Benchmark for monoclinic LiVO3

### Density
| source | value | notes |
|---|---|---|
| measured | 3.0005 g/cm³ | monoclinic |
| measured | 3.005 g/cm³ | single crystal, Archimedes |
| r2SCAN+rVV10 | 3.1 g/cm³ | calculated |
| DFT (r2SCAN) | 3.03 g/cm³ | calculated |
| DFT (PBEsol) | 3.03 g/cm³ | calculated |
| r2SCAN+U | 3.03 g/cm³ | calculated |

### Band gap
| source | value | notes |
|---|---|---|
| measured | 3.1 eV | powder, 295 K, diffuse reflectance |
| r2SCAN+rVV10 | 3.42 eV | calculated |
| TASK | 3.78 eV | calculated |
| hybrid DFT (HSE06) | 4.65 eV | calculated |
| DD-r2SCANH | 5.90 eV | calculated |
| r2SCAN+U | 3.46 eV | calculated |
| DD-RSH-CAM | 6.52 eV | calculated |
| an optimally tuned hybrid | 5.41 eV | calculated |
| DFT (r2SCAN) | 3.42 eV | calculated |
| QSGW | 6.54 eV | calculated |
| DFT (PBEsol) | 3.04 eV | calculated |
| GW (G₀W₀@r2SCAN) | 5.46 eV | calculated |
| DFT (PBE) | 3.06 eV | calculated |